[PBEsol] Al6 As5 P1 in Cm, Ga atom occupying an Al lattice site (site 3 of 4), 1 out of 18: substitutional energy = 0.30 eV
[HSE06] Ba1 O12 Sc2 Se4 in P-1, Ga atom occupying a Se lattice site (site 2 of 2), 1 out of 8: calculated width of the largest electronic gap close to E_F = 4.552 eV, calculated energy gap between occupied and unoccupied states = 1.177 eV, net spin magnetic moment per cell = 1 Bohr magnetons, maximum spin magnetic moment on a single atom = 0.222 Bohr magnetons
[MS-PBEl] C3 Si2 Ta1 in I-4m2, neutral Si vacancy, periodic cell with 30 atoms: electronic density of states near the Fermi level (within about 0.4 eV) = 0.186 states/eV per atom
[rVV10] Pt2 S3 Se3 Ta1 in Cm: E_f = -0.53 eV atom⁻¹
[vdW-DF-cx] As1 Ga1 In4 Sb4 in I-4m2, (100)-oriented surface, slab thickness = 6.7 Å: EA = 4.33 eV
[EV93] Cd1 Pb2 S1 Te2 in P-3m1: calculated energy band gap = 0.59 eV
[MACE-MPA-0+D3(BJ) (machine-learned potential)] Bi2 Mg1 N8 Sb2 Zn3 in P1 (remark: doubtful: it relaxed to a cell whose proportions differ from the given one's by over 8%): polycrystalline shear wave velocity = 2.278 km s⁻¹, Θ_D (elastic) = 311.7 K
[r2SCAN] lacroixite (NaAlPO4F), neutral F vacancy, periodic cell with 48 atoms: net spin magnetic moment per cell = 1 Bohr magnetons, maximum spin magnetic moment on a single atom = 0.050 Bohr magnetons
[LDA] Au2 Nb1 in Cmcm, (001)-oriented surface, slab thickness = 4.8 Å: electronic density of states near the Fermi level (within about 0.2 eV) = 0.425 states/eV per atom
[r2SCAN] Au3 Cu5 Sn8 in P3m1, neutral Cu vacancy (site 4 of 5), supercell size: 48 atoms, reference: pure elements: E_form = 0.40 eV
[HSE06] As8 Pd3 Rh1 in R-3, (0001)-oriented surface, slab thickness = 3.5 Å (remark: doubtful: it includes the strain energy of another functional's geometry): E_surf = 0.75 J m⁻²
[HSE06] Au2 In2 Sn1 in P2_1/m, (010)-oriented surface, slab thickness = 9.4 Å (remark: doubtful: it includes the strain energy of another functional's geometry): E_surf = 0.65 J m⁻²
[r2SCAN] Ge1 Pb1 Se3 Sn2 Te1 in Amm2 (remark: doubtful: it includes the strain energy of another functional's geometry): ΔE_mix vs. Amm2 Pb2Sn2Se3Te and Amm2 Ge2Sn2Se3Te = -5.673 meV atom⁻¹
[AM05] Ag2 Cd2 Pt1 in Cm: electronic density of states near the Fermi level (within about 0.4 eV) = 0.322 states/eV per atom
[PBEsol+DMFT] TaMnRh6 in P4/mmm: largest long-lived d-shell local moment in the paramagnetic state = 3.671 Bohr magnetons, maximum instantaneous local moment of a d shell = 3.832 Bohr magnetons
[AM05] Sn2Ge2SeTe3 in Cm (remark: doubtful: it includes the strain energy of another functional's geometry): E_f = -0.20 eV atom⁻¹
[PBEsol] BaIr2B2 in I4/mmm: calculated energy band gap = 0.00 eV
[GW (G₀W₀@r2SCAN)] 3R-indium monoselenide: calculated width of the largest electronic gap close to E_F = 1.310 eV, calculated energy gap between occupied and unoccupied states = 1.310 eV [expt.: band gap = 1.32 eV (rhombohedral, indirect)]
[r2SCAN+D3(BJ)] TiS3 (titanium trisulfide) in P2_1/m, Te atom occupying a S lattice site (site 2 of 3), 1 out of 24: cell parameter a = 4.997 Å, b lattice parameter = 3.412 Å, c lattice constant = 8.892 Å, mean separation between the doped site and its nearest neighbour (NN) = 2.369 Å, relative variation of the volume per atom = 2.225 %
[HSE06] CdZnTe2 in Pmc21, (110) surface, 7.7 Å film: EA = 3.42 eV
[HSE06] Cd5Se3Te2 in I-4m2, (100) surface, 8.8 Å film: calculated energy band gap = 2.00 eV [expt.: CdSe0.6Te0.4 (hexagonal, P63mc): band gap = 1.55 eV (film, optical absorption)]
[PBEsol] Nb1 Si1 Ti1 in P-62m: electronic density of states near the Fermi level (within about 0.2 eV) = 0.827 states/eV per atom, G_Hill = 94.22 GPa, Young's modulus (Voigt–Reuss–Hill average) = 240.8 GPa, elastic constant C11 = 303.3 GPa, elastic constant C12 = 117.3 GPa, elastic constant C13 = 131.5 GPa
[r2SCAN] Al2 B1 In1 P4 in Pm: cell parameter a = 6.591 Å, b lattice parameter = 3.767 Å, c lattice constant = 6.657 Å
[r2SCAN+D3(BJ)+SOC] Al1 Ba1 Sn1 Zn2 in I4mm, (100)-oriented surface, slab thickness = 9.2 Å: work function φ = 3.53 eV
[PBEsol] Na2SnI3Cl in Amm2: bulk elastic modulus = 13 GPa
[SevenNet-0 (machine-learned potential)] O1 Zr3 in R-3c: volume per atom = 18.3 Å3/atom [expt.: volume = 17.83 Å³/atom (diffraction)]
[r2SCAN] As1 In4 P1 Sb2 in P3m1, Te atom occupying an As lattice site, 1 out of 4: substitutional energy = 0.34 eV
[r2SCAN] La6CSb2 in Fm-3m: E_f = -0.70 eV atom⁻¹
[LDA] Pd1 Ti1 Zr1 in P4/mmm, neutral Zr vacancy, supercell size: 54 atoms, reference: pure elements (remark: doubtful: it includes the strain energy of another functional's geometry): E_form = 3.82 eV
[LDA] Ga3 Y1 in Pm-3m, (111)-oriented surface, slab thickness = 7.3 Å (remark: doubtful: it includes the strain energy of another functional's geometry): E_surf = 1.23 J m⁻²
[LDA] Cr1 H6 Sc2 in Fm-3m, (111)-oriented surface, slab thickness = 7.5 Å (remark: doubtful: it includes the strain energy of another functional's geometry): E_surf = 1.23 J m⁻²
[r2SCAN+SOC] Sc4PtCu2Ga in R-3m, Y substituting for Sc (14-fold site), 1 in 16 (remark: doubtful: it includes the strain energy of another functional's geometry): substitutional energy = 0.25 eV